C2F6Hg2O6S2 (P-1): calculated and measured properties

Volume
- measured: 15.53 Å³/atom (diffraction)
- calculated, HSE06+D3(BJ): 15.29 Å³/atom
- calculated, r2SCAN+D3(BJ): 14.49 Å³/atom
- calculated, rVV10: 14.6 Å³/atom
- calculated, SevenNet-0+D3(BJ) (machine-learned potential): 15.23 Å³/atom
- calculated, LDA: 13.53 Å³/atom